Experiment gives CdCu2SiS4 (Pmn21) at ambient pressure a volume of 19.24 Å³/atom (diffraction). MACE-MPA-0 (machine-learned potential) gives wurtz-stannite CdCu2SiS4 (at 7.5 GPa) a cell volume per atom of 18.1 A^3/atom.

DFT-HSE06 predicts that CuMn2Ge [P4/mmm] (remark: doubtful: it relaxed to a cell whose proportions differ from the given one's by over 8%) has a cell volume per atom of 15.3 A^3/atom.

Experiment gives unstrained Si (Ia-3) a volume of 18.26 Å³/atom (diffraction). TPSS gives Si-III (+1.5% [001] uniaxial strain) a cell volume per atom of 18.4 A^3/atom.

SevenNet-0+D3(BJ) (machine-learned potential) gives SnSrK2Te4 [I-42m] (-0.75% [100] uniaxial strain) a cell volume per atom of 33.8 A^3/atom.

SevenNet-0 (machine-learned potential) gives ReK2RbO4 [I-4] (under biaxial strain of +0.8% in the (001) plane) a cell volume per atom of 20.8 A^3/atom.

MACE-MPA-0 (machine-learned potential) gives Ni3ScB2 [P6/mmm] a cell volume per atom of 10.5 A^3/atom.

PET-MAD-S 1.6 (machine-learned potential) gives W8TiTa [P-1] a cell volume per atom of 16.1 A^3/atom.

In the lab, unstrained FeLaO3 (Pnma) shows a volume of 12.10 Å³/atom (50 K, diffraction). DFT-PBEsol gives rhombohedral FeLaO3 (under biaxial strain of -2.4% in the (0001) plane) (remark: doubtful) a cell volume per atom of 10.8 A^3/atom.

In the lab, unstrained MgGeO3 (R-3) shows a volume of 9.67 Å³/atom (diffraction). PET-OMat-S (machine-learned potential) predicts that ilmenite-type MgGeO3 [R-3] (+1% [0001] uniaxial strain) has a cell volume per atom of 10.2 A^3/atom.

r2SCAN+rVV10 gives Ni2CaLa2 [Cmmm] a cell volume per atom of 26.2 A^3/atom.

SevenNet-l3i5+D3(BJ) (machine-learned potential) gives Zr2CaTeO8 [Cmmm] a cell volume per atom of 13.1 A^3/atom.

When BaGe2 (I41/amd) is measured, the volume is 27.93 Å³/atom (diffraction). DFT-PBEsol gives BaGe2 [P-3m1] a cell volume per atom of 26.9 A^3/atom.

DFT-PBEsol predicts that delafossite CoPdO2 [R-3m] (under biaxial strain of +1.2% in the (0001) plane) has a cell volume per atom of 10.3 A^3/atom.

r2SCAN+D3(BJ) gives SnAg2BeTe2Se2 [C2] a cell volume per atom of 26.8 A^3/atom.

DFT-HSE06 gives Ti5Si [Cmmm] a cell volume per atom of 16.1 A^3/atom.

DFT (LDA) predicts that NaGeSb [P63mc] has a cell volume per atom of 26.5 A^3/atom.

DFT-r2SCAN predicts that Ce2FeCo3P4 [C222] (remark: doubtful) has a cell volume per atom of 14.5 A^3/atom.

PET-OMAD-S (machine-learned potential) gives ordered Hg0.25Zn0.75Se [P-43m] a cell volume per atom of 23.8 A^3/atom.

DFT-PBEsol predicts that HfScNi4Si4 [Cmmm] has a cell volume per atom of 13.4 A^3/atom.

DFT-HSE06 predicts that AlPt5Ge [P4/mmm] has a cell volume per atom of 15.4 A^3/atom.

PET-OMAD-S (machine-learned potential) gives ordered NaMg0.5Cd0.5As [P-4m2] a cell volume per atom of 22.9 A^3/atom.

Measurements on Ni3Ta (I4/mmm) find a volume of 12.26 Å³/atom (diffraction). DFT-PBEsol gives D022 Ni3Ta [I4/mmm] a cell volume per atom of 11.9 A^3/atom.

DFT-PBEsol gives SnHgLi2SeTe3 [Cm] a cell volume per atom of 30.2 A^3/atom.

DFT (LDA) predicts that Ga4Cr [Im-3m] has a cell volume per atom of 16.9 A^3/atom.

r2SCAN+D3(BJ) gives Sn2VSe6 [R-3] (remark: not the ground state; doubtful) a cell volume per atom of 24.2 A^3/atom.

PET-OMAD-S (machine-learned potential) predicts that ordered WZr0.5Ti0.5N2 [P3m1] has a cell volume per atom of 10.2 A^3/atom.

DFT (LDA) predicts that Y4Au3Li [P4/mmm] has a cell volume per atom of 22.2 A^3/atom.

SevenNet-0 (machine-learned potential) predicts that TaTiNb4Si4 [P4/m] (+0.5% biaxial strain in the (001) plane) has a cell volume per atom of 16.0 A^3/atom.

DFT-PBEsol gives GaZn2Rh4Ti [P4/mmm] a cell volume per atom of 13.4 A^3/atom.

HISS gives SnTi4PN2 [P-6m2] a cell volume per atom of 12.9 A^3/atom.

DFT-PBEsol predicts that Pb2SrTl2Se4 [C2/m] has a cell volume per atom of 30.6 A^3/atom.

Experimentally, Sn2Pd (I41/acd) has a volume of 21.37 Å³/atom (diffraction). DFT-PBEsol gives Sn2Pd [I4/mcm] a cell volume per atom of 20.6 A^3/atom.